DFT results

* Ag2GeS3 in Cmc21, neutral Ag vacancy, Ag-rich: DFT (r2SCAN) defect formation energy 0.85 eV
* manganese silicon nitride in Pna21: DFT (r2SCAN) theoretical band gap 2.48 eV; vs measured: band gap 3.5 eV (powder, diffuse reflectance)